Computed values

PBE+D3(BJ) predicts that W$_{2}$S$_{3}$Te [Imm2, no. 44] (-0.5% axial strain in the [100] direction) has a volume of 19 Å³ per atom. r2SCAN gives Zr$_{6}$CN$_{3}$ [R3, no. 146] ((0001) in-plane biaxial strain of -4.5%) a density of states within about 0.2 eV of the Fermi level of 0.609 states/eV per atom, an energy relative to the unstrained cell of 81.90 meV/atom and a mean in-plane stress, positive in tension of -20.37 GPa. SevenNet-0+D3(BJ) (machine-learned potential) gives TiZrS$_{4}$ [P$\bar{3}$m1, no. 164] ((0001) in-plane biaxial strain of +2%) a lowest optical phonon at the zone centre (negative if imaginary) of 31.75 cm⁻¹. PBEsol predicts that indium [Pm$\bar{3}$m, no. 221] has a volume of 27 Å³ per atom. Measurements on In (I4/mmm) find a volume of 26.02 Å³/atom (diffraction). PET-MAD-S 1.6 (machine-learned potential) gives MgCu2-type Al$_{2}$Sr (remark: without LO-TO splitting) a highest zone-center phonon frequency of 266 cm⁻¹. PBEsol gives Cu$_{4}$CdMnSi$_{2}$Se$_{8}$ [Pm, no. 6] a mean distance from the Mn site to its 4 nearest neighbours of 2.512 Å. SevenNet-l3i5 (machine-learned potential) predicts that Sr$_{2}$BaO$_{3}$ [P$\bar{3}$m1, no. 164] has an elastic constant C44 of 47.89 GPa, a Poisson's ratio (Hill average) of 0.252, a longitudinal speed of sound in a polycrystal of 5.168 km/s, a transverse speed of sound in a polycrystal of 2.977 km/s and an elastic Debye temperature of 368.5 K. PBEsol gives AgAsF$_{4}$ [Cmmm, no. 65] a volume of 16 Å³ per atom. PET-MAD-S 1.6 (machine-learned potential) gives Cd$_{2}$MgS$_{3}$ [P6$_{3}$mc, no. 186] ((10$\bar{1}$0)-plane biaxial strain: +2%, cell clamped out of plane) an energy relative to the unstrained cell of 7.804 meV/atom and a mean in-plane stress, positive in tension of 2.470 GPa. HSE06 gives NbBiSr$_{2}$O$_{6}$ [P4/mmm, no. 123] a calculated band gap of 0.0 eV. PBEsol gives W$_{3}$Ta$_{2}$CN$_{4}$ [Amm2, no. 38] a volume of 10 Å³ per atom. WC predicts that MoWSi$_{4}$ [Cmme, no. 67] ((010) in-plane biaxial strain of -2%) has a density of states within about 0.4 eV of the Fermi level of 0.126 states/eV per atom. PET-OMat-S (machine-learned potential) predicts that Al$_{3}$Ga$_{4}$Sb$_{7}$ [R3m, no. 160] has an elastic constant C44 of 25.58 GPa, a Poisson's ratio (Hill average) of 0.246, a Vickers hardness (empirical estimate) of 4.343 GPa, a longitudinal speed of sound in a polycrystal of 4.230 km/s, a transverse speed of sound in a polycrystal of 2.454 km/s and an elastic Debye temperature of 260.6 K. PET-MAD-S 1.6+D3(BJ) (machine-learned potential) gives Al$_{2}$GaSc$_{2}$N$_{5}$ [C2/m, no. 12] a shear modulus (Hill average) of 171.7 GPa and a Young's modulus (Hill average) of 412.2 GPa. PBEsol gives AlCu$_{2}$Ru [R$\bar{3}$m, no. 166] (cell parameters taken from AgCu$_{2}$Al) a density of states within about 0.2 eV of the Fermi level of 0.690 states/eV per atom. PBE gives Ni$_{5}$Hf [F$\bar{4}$3m, no. 216] (under +3% shear between [110] and [001]) (remark: doubtful: the k-mesh, or the interpolation on it, may be too coarse) a density of states within about 0.2 eV of the Fermi level of 1.090 states/eV per atom. PBE+U gives CrAgCaF$_{6}$ [P$\bar{3}$1c, no. 163] a volume of 15 Å³ per atom. PET-MAD-S 1.6 (machine-learned potential) predicts that NbAlSr$_{4}$O$_{8}$ [C2/m, no. 12] has a bulk modulus of 129 GPa. SevenNet-l3i5 (machine-learned potential) predicts that HfSn$_{4}$Ge$_{3}$ [P3m1, no. 156] has an elastic constant C44 of 5.14 GPa. PET-OMat-S (machine-learned potential) gives Ru2IrNiAl4 [R-3m] a bulk modulus of 195 GPa. r2SCAN gives FeTiSr$_{2}$O$_{6}$ [Fm$\bar{3}$m, no. 225] (+3% axial strain in the [110] direction) a uniaxial stress, positive in tension of 3.906 GPa. PBEsol predicts that thallium carbonate [C2/m, no. 12] ((010) in-plane biaxial strain of +3%) (remark: doubtful) has a hole mass (harmonic mean over directions) of 2.023 m_e. PBE predicts that rocksalt gallium nitride ((001) in-plane biaxial strain of -4.5%) has a lowest optical phonon at the zone centre (negative if imaginary) of -249.1 cm⁻¹. PET-OMAD-S+D3(BJ) (machine-learned potential) predicts that In$_{4}$SeS$_{3}$ [P3m1, no. 156] has a formation energy of -0.5 eV per atom.